compound & space group & case & experiment & method & remark & result \\
\hline
monoclinic W$_4$S$_3$Se$_4$Te & Cm & - & - & r2SCAN+D3(BJ) & - & cell volume per atom 20.3 Å³ per atom \\
rhombohedral silver tantalum niobium oxide (Ag$_2$TaNbO$_6$) & R$\bar{3}$ & (11$\bar{2}$0) slab, 5.5 Å film & - & MACE-MPA-0 (machine-learned potential) & - & surface energy 0.39 J/m^2 \\
1T-hafnium diselenide & - & 2D form, 2 layers & - & optB88-vdW & - & effective mass of electrons 0.34 m_0 \\
α-tin monoxide & P4/nmm & - & volume 17.48 Å³/atom (diffraction) & r2SCAN+rVV10 & - & cell volume per atom 17.2 Å³ per atom \\
cubic ordered Na$_{0.75}$Li$_{0.25}$H & Pm$\bar{3}$m & - & - & PET-OMAD-S (machine-learned potential) & doubtful: the cell and its end members may not have kept one structure & LiH–NaH mixing energy (Fm$\bar{3}$m endmembers as reference) 42.51 meV/atom \\
Ir3Rh & C2/m & (010) surface, 5.4 Å film & - & PET-OMAD-S (machine-learned potential) & - & surface energy 3.22 J/m^2 \\
orthorhombic rubidium gold germanide (Rb$_3$AuGe$_4$) & Pmmn & - & - & DFT-PBEsol & - & E$_{form}$ -0.26 eV/atom \\
monoclinic ordered Sn$_{0.125}$Si$_{0.375}$Ge$_{0.5}$ & Cm & neutral missing Ge atom (v$_\text{Ge}$) (site 6 of 8), 48-atom cell & - & DFT-HSE06 & - & calculated E$_{gap}$ (HOMO-LUMO) 0.000 eV; net spin magnetic moment per cell 0.000 μ_B; largest single-site spin moment (m$_{max}$) 0.000 μ_B \\
monoclinic Zn$_3$Ga$_2$GeO$_8$ & Cm & - & - & PBE+D3(BJ) & doubtful: it includes the strain energy of another functional's geometry & E$_{form}$ -1.58 eV/atom \\
orthorhombic ZrTiSe$_2$S$_2$ & Cmmm & - & - & MACE-MPA-0 (machine-learned potential) & - & G$_{Hill}$ 31.23 GPa; E$_{Hill}$ 82.13 GPa; maximum zone-centre phonon frequency ω$_{max}$ of the modelled cell 326.4 cm-1 \\
LiNbO2 & P63/mmc & Ti substituting for Nb, under +1% of biaxial strain in the (0001) plane, 1 in 8 & - & DFT-PBE & - & a-axis lattice constant 2.948 Å; lattice constant c 10.42 Å; average bond length at the dopant site (6 nearest neighbors) 2.118 Å; volume change per atom -0.624 % \\
monoclinic In$_3$Ga$_2$P$_3$As$_2$ & Cm & neutral Ga-on-In antisite (Ga$_\text{In}$) (next to 3 As and 1 P), 30-atom cell, from the pure elements & - & DFT-PBE & - & formation enthalpy -0.40 eV \\
HfSnGe2Si2N8 & P1 & neutral Si vacancy (site 2 of 2), 28-atom cell & - & rSCAN & - & net spin magnetic moment per cell 4 μ_B; largest single-site spin moment (m$_{max}$) 0.596 μ_B \\
monoclinic yttrium niobate & P2/c & - & YNbO4 (monoclinic fergusonite, C2/c): band gap 4.56 eV (powder, 300 K, diffuse reflectance) & HSE06@PBE & - & calculated lowest direct band-gap energy E$_{dir}$ 5.741 eV \\
tetragonal intermetallic Ti$_2$CdPb & I4/mmm & - & - & DFT-PBE & - & a-axis lattice constant 8.633 Å; lattice constant c 8.509 Å \\
orthorhombic niobium titanium carbide (Nb$_2$TiC$_3$) & Immm & (010) slab, 6.7 Å film & - & DFT-PBE & - & surface energy 1.44 J/m^2 \\
trigonal MgHgSeTe & P3m1 & neutral Se-on-Te antisite (Se$_\text{Te}$), 36-atom cell, from the pure elements & - & DFT-PBEsol & - & formation enthalpy -0.63 eV \\
triclinic TeSe$_5$ & P1 & - & - & DFT-PBEsol & - & a-axis lattice constant 4.093 Å; cell parameter along the b axis 6.643 Å; lattice constant c 6.661 Å \\
tetragonal lithium lutetium chloride (Li$_2$LuCl$_5$) & I4/m & - & - & HSE06@PBE & - & calculated lowest direct band-gap energy E$_{dir}$ 6.460 eV \\
monoclinic ordered Hf$_{0.5}$Ti$_{0.5}$O$_2$ & C2/m & - & HfTiO4 (orthorhombic alpha-PbO2 type, disordered, Pbcn): formation enthalpy -2034 kJ/mol (powder, 298 K, oxide-melt solution calorimetry with tabulated oxide enthalpies) & DFT-PBE & doubtful: it includes the strain energy of another functional's geometry & E$_{form}$ -3.20 eV/atom \\
monoclinic ordered In$_{0.5}$Al$_{0.5}$N & Cm & - & - & PBE+D3(BJ) & - & cell volume per atom 13.0 Å³ per atom \\
rhombohedral cadmium chromium selenide (CdCrSe$_2$) & R3m & (11$\bar{2}$0) slab, 6.2 Å film & - & WC & - & DOS within ~0.2 eV of E$_F$ 0.376 states/eV per atom; spin polarization near the Fermi level 100 %; largest single-site spin moment (m$_{max}$) 4.127 μ_B \\
AlCu & R-3m & (10-10) surface, 5.6 Å film & - & EAM (force field) & - & surface energy 1.40 J/m^2 \\
monoclinic hafnium zirconium tin sulfide (Hf$_3$ZrSn$_4$S$_{16}$) & P2/m & - & - & DFT-r2SCAN & - & E$_{form}$ -1.10 eV/atom \\